TiCu (C2/m) was studied in DFT-LDA, where its density of states within about 0.2 eV of the Fermi level equals 1.389 states/eV per atom and its largest spin moment on one atom equals 0.001 μB.

Sc₂AgCu (P4mm) (in the unit cell of Ti₂AgCu) was studied in DFT-LDA, where its computed band gap equals 0.0 eV.

Within GGA-PBE, V2PBr (Amm2) is found to have a formation energy of -0.4 eV/atom.

Ni₂AuSn (Pm3̄m) was studied in GGA-PBE, where its formation energy equals 0.0 eV/atom.

Within DFT-LDA, LiInI₄ (P3̄m1) is found to have a density of states within about 0.4 eV of the Fermi level of 0.610 states/eV per atom.

ordered Zr₀.₅Hf₀.₅O₂ (P2₁/c) was studied in GGA-PBEsol, where its volume equals 13 Å³/atom.

Sc₂InGaO₆ (P3̄m1) (under uniaxial strain of +1.5% in the [0001] direction, other dimensions fixed) was studied in GGA-PBE, where its computed smallest direct gap equals 1.960 eV.

Within DFT-LDA, ordered Sc₀.₅In₀.₅N (C2/m) (under uniaxial strain of +1.6% in the [001] direction, other dimensions fixed) is found to have a hole mass (harmonic mean over directions) of 0.533 m_e.

Within LAK, PbGeCO (R3m) is found to have a density of states within about 0.2 eV of the Fermi level of 0.066 states/eV per atom.

HfTaS₃Se (P3m1) (under uniaxial strain of -0.75% in the [11̄00] direction) was studied in PBE+D3(BJ), where its volume equals 21 Å³/atom.

Within SevenNet-0 (machine-learned potential), PtNiGe (Pm) (under uniaxial strain of +1% in the [001] direction) is found to have a volume of 14 Å³/atom.

NbTa₂Si₆ (C2/m) was studied in PET-MAD-S 1.6 (machine-learned potential), where its volume equals 14 Å³/atom.

NaCl-type AgCl was studied in GW (G0W0 from PBE), where its computed band gap equals 2.1 eV. As measured, it has a band gap of 3.2 eV (298 K).

fluorite-type SiO2 (Fm-3m) was studied in DFT-LDA, where its volume equals 8 Å³/atom. When SiO2 (P3221) is measured, the volume is 12.57 Å³/atom (diffraction).

Within GGA-PBEsol, In₂GaAlP₄ (I4̄) (biaxially strained by +1% in the (100) plane) is found to have a hole mass (harmonic mean over directions) of 0.223 m_e, an energy relative to the unstrained cell of 1.469 meV/atom and a mean in-plane stress, positive in tension of 1.060 GPa.

YGaAl₂N₄ (Cm) was studied in DFT-LDA, where its volume equals 12 Å³/atom.

Within PET-OMat-S (machine-learned potential), Hf3WO8 (P-4m2) is found to have a shear modulus (Hill average) of 96.32 GPa, a Young's modulus (Hill average) of 246.6 GPa, an elastic constant C11 of 387.6 GPa, an elastic constant C12 of 215.5 GPa, an elastic constant C13 of 58.84 GPa and an elastic constant C33 of 302.6 GPa.

ordered Si₀.₅Ge₀.₅ (Imm2) (+2% biaxial strain parallel to (001), zero out-of-plane strain) was studied in Tersoff (force field) (remark: without LO-TO splitting), where its highest zone-center phonon frequency equals 478 cm-1. In the lab, Si0.5Ge0.5 (diamond-type random alloy, Fd-3m) shows a highest zone-centre phonon of 490 cm⁻¹ (film, 300 K, Raman scattering).

Within GGA-PBE, HfTiSi4 (F222) is found to have a volume of 15 Å³/atom.

A sheet of ScSbSe2Te was studied in DFT-LDA (remark: without LO-TO splitting), where its highest zone-center phonon frequency equals 261 cm-1.

Within PET-OMAD-S (machine-learned potential), ordered W₀.₂₅Mo₀.₇₅N (C2/m) (remark: without LO-TO splitting) is found to have a highest zone-center phonon frequency of 630 cm-1.

Within SevenNet-l3i5 (machine-learned potential), CaSnZr₂S₆ (P4/mmm) (remark: without LO-TO splitting) is found to have a highest zone-center phonon frequency of 432 cm-1.

Within r²SCAN, ordered In₀.₄Ga₀.₆Sb (R3m) (remark: doubtful) is found to have a density of states within about 0.2 eV of the Fermi level of 0.013 states/eV per atom.

NbReB₄ (P6̄m2) was studied in DFT-LDA, where its density of states within about 0.4 eV of the Fermi level equals 0.295 states/eV per atom.